Calculated properties

Tantalum at the zirconium position (Ta_Zr) in HfZr2N3 (space group P-3m1, No. 164) (sublattice concentration 1/8) was studied in DFT-r2SCAN, where its lattice parameter a equals 3.213 Å, its c equals 7.888 Å, its doped-site bond distance d_avg, averaged over the 6 nearest neighbours equals 2.255 Å and its change in cell volume per atom equals -1.120 %.
AlH3 (space group Pnnm) was studied in DFT-PBE, where its lattice parameter a equals 5.455 Å, its cell length b equals 7.433 Å, its c equals 5.811 Å, its ρ_calc equals 1.269 g cm⁻³, its average nearest-neighbour interatomic distance equals 1.718 Å and its shortest nearest-neighbor distance equals 1.698 Å. In experiments on AlH3 (Pnnm), a = 5.381, b = 7.356, c = 5.775 Å (293 K, diffraction, on the paper's own axes). In experiments on AlH3 (R-3c), the density is 1.48 g/cm³.
Nitrogen at the oxygen position (N_O) (site 2 of 2) in SbNiO3 (space group R3, No. 146) (sublattice concentration 1/24) was studied in DFT-PBE, where its lattice parameter a equals 5.333 Å, its c equals 14.54 Å, its doped-site bond distance d_avg, averaged over the 4 nearest neighbours equals 2.072 Å and its change in cell volume per atom equals -0.517 %.
Arsenic at the tellurium position (As_Te) (site 2 of 3) in Sn3GeTe4 (space group Cm, No. 8) (biaxially strained by +1.2% in the (10-10) plane ({211} in cubic notation), 25% replaced by arsenic) was studied in DFT-PBEsol, where its lattice parameter a equals 8.588 Å, its cell length b equals 8.865 Å, its c equals 6.087 Å, its doped-site bond distance d_avg, averaged over the 6 nearest neighbours equals 3.076 Å and its change in cell volume per atom equals -5.062 %.
Within DFT (LDA), Sn substituting for P (next to 1 Al and 3 Ga) in Ga2AlP2As (space group P3m1) (12.5% Sn) is found to have a lattice parameter a of 3.898 Å, a c of 9.661 Å, a doped-site bond distance d_avg, averaged over the 4 nearest neighbours of 2.555 Å and a change in cell volume per atom of 2.971 %.
Within DFT-PBEsol, Se substituting for Cl in a sheet of AlCl3 (under +1% of biaxial strain in its plane, 16.7% Se) is found to have a lattice parameter a of 5.987 Å, a thickness excluding van der Waals radii of 2.903 Å, a doped-site bond distance d_avg, averaged over the 2 nearest neighbours of 2.473 Å and an areal strain based on area per atom of 0.000 %.
Within DFT-PBEsol, tantalum at the zirconium position (Ta_Zr) in cubic ZrC (25% Ta doping) is found to have a lattice parameter a of 4.606 Å, a doped-site bond distance d_avg, averaged over the 6 nearest neighbours of 2.303 Å and a change in cell volume per atom of -4.140 %.
Within DFT-PBEsol, hafnium at the titanium position (Hf_Ti) in B27-TiB (12.5% Hf doping) is found to have a lattice parameter a of 6.122 Å, a cell length b of 3.057 Å, a c of 4.579 Å, a doped-site bond distance d_avg, averaged over the 7 nearest neighbours of 2.429 Å and a change in cell volume per atom of 2.967 %.
As substituting for S (next to 3 Ga) in InGaS2 (space group P-3m1) (25% As) was studied in PBE+D3(BJ), where its lattice parameter a equals 3.821 Å, its c equals 15.47 Å, its doped-site bond distance d_avg, averaged over the 3 nearest neighbours equals 2.429 Å and its change in cell volume per atom equals 2.522 %.
Within DFT-PBEsol, antimony at the germanium position (Sb_Ge) in MoGeSi (space group I4mm, No. 107) (sublattice concentration 1/9) is found to have a lattice parameter a of 3.263 Å, a c of 8.083 Å, a doped-site bond distance d_avg, averaged over the 10 nearest neighbours of 2.727 Å and a change in cell volume per atom of 1.969 %.
Within DFT-PBE, fluorine at the chlorine position (F_Cl) in tetragonal LaOCl (space group P4/nmm, No. 129) (sublattice concentration 1/8) is found to have a lattice parameter a of 4.118 Å, a c of 6.981 Å, a doped-site bond distance d_avg, averaged over the 18 nearest neighbours of 3.471 Å and a change in cell volume per atom of -0.651 %.
wurtzite AlN (space group P6_3mc, No. 186) was studied in DFT-PBE, where its lattice parameter a equals 3.129 Å and its c equals 5.016 Å. Measurements on AlN (P63mc) find a = 3.112 Å (wurtzite).